Simulation summary

When ordered Ta0.5Nb0.5SBr (Cm, no. 8) is calculated with optB86b-vdW, the magnetic moment per atom is 0.0 μB/atom.
We ran r²SCAN+rVV10 on C6Cs2N6Pt (Fm-3m, no. 225) and found that its magnetic moment per atom is 0.0 μB/atom.
When CoGa12U4 (Im-3m, no. 229) is calculated with r2SCAN, the magnetic moment per atom is 0.0 μB/atom.
When Ga2IrY (Cmcm, no. 63) is calculated with r2SCAN, the magnetic moment per atom is 0.0 μB/atom.
When CaBeCl4 (I41/a) is calculated with PBE0, the magnetic moment per atom is 0.0 μB/atom.
We ran r2SCAN on lithium orthoniobate (Pmn2_1, no. 31) and found that its magnetic moment per atom is 0.0 μB/atom.
We ran r2SCAN on RbSn2 (P63/mmc) and found that its magnetic moment per atom is 0.0 μB/atom.
In experiments on MnSn(BO3)2 (R-3), the saturation moment per atom is 0.502 μB (powder, in a saturating field, 1.8 K, saturation magnetization in fields up to 14 T). When MnSn(BO3)2 (R-3) is calculated with r2SCAN, the magnetic moment per atom is 0.0 μB/atom.